Calculated properties

Formula, Symmetry, Case, measured, Method, Volume [Å³/atom]
monoclinic silver carbonate, -, at 4 GPa, Ag2CO3 (P21/m) at ambient pressure: volume 12.57 Å³/atom (diffraction), DFT (r2SCAN), 12
NbV2Ga3, "C2/m, monoclinic", -, -, PET-OMAD-S (machine-learned potential), 14
Ag3UO4, "I4/mmm, tetragonal", -, -, hybrid DFT (HSE06), 15
SrIn4Bi2, "C2/m, monoclinic", -, -, HSEsol+SOC, 29
2H-silicon carbide, "P63mc, hexagonal", uniaxial strain ε = -3% along [0001], unstrained SiC (P63mc): volume 10.34 Å³/atom (diffraction), DFT (r2SCAN), 10
Sc2ZnGeN4, "I-4, tetragonal", +0.8% equibiaxial strain in (110), -, MACE-MPA-0 (machine-learned potential), 13
BiTeS2, "C2, monoclinic", -, -, DFT-LDA, 28
Li4CuNBr2, "Immm, orthorhombic", -, -, DFT (r2SCAN), 17
Hf2GaGe3, "R-3m, rhombohedral", -, -, optB88-vdW, 19
Pt2AuCu2, "C2/m, monoclinic", -, -, PET-OMat-S (machine-learned potential), 15
Sc2RuCo, P4/mmm, -, -, DFT (PBEsol), 15
Ga4Se5S, "Cm, monoclinic", -, -, DFT-LDA, 25
LaAu2Pb2, I4/mmm, -, -, MS0, 26
In4AlPAs4, "R3m, rhombohedral", uniaxial strain ε = -2% along [11-20], -, PBEsol0, 26
Hg3Zn3SeS3Te2, "Cm, monoclinic", -, -, PET-OMat-S (machine-learned potential), 27
W2RuPt, "Cmmm, orthorhombic", -, -, DFT (PBEsol), 15
Rb3PSe4, I-43m, -, -, PET-OMAD-S (machine-learned potential), 34
Ti3Pd5, "P4/mmm, tetragonal", -0.8% equibiaxial strain in (110), -, hybrid DFT (HSE06), 15
eta-AuSn4, "Ccce, orthorhombic", +1.6% equibiaxial strain in (010), unstrained AuSn4 (Aea2): volume 24.84 Å³/atom (diffraction), DFT (PBEsol), 25
TaIrCoAl, "P4mm, tetragonal", -, -, DFT (PBEsol), 14
Sr2IrAuC, "P4/mmm, tetragonal", -, -, r2SCAN+SOC, 23
Ga3PSb2, P3m1, -, -, SevenNet-l3i5 (machine-learned potential), 26
KCuC2, P4/mmm, -, KCuC2 (P42/mmc): volume 22.92 Å³/atom (diffraction), SCAN, 22
copper aluminum ditelluride, "R3m, rhombohedral", uniaxial strain ε = +3% along [1-100], -, hybrid DFT (HSE06), 28